Measurements on AlAs (zincblende, F-43m) find a bulk modulus of 77 GPa. According to RPBE, NaCl-type aluminium arsenide has an incompressibility of 78 GPa.
In experiments on LaTe (Fm-3m), the bulk modulus is 55 GPa. According to PBE, rock-salt LaTe [Fm-3m] has an incompressibility of 57 GPa.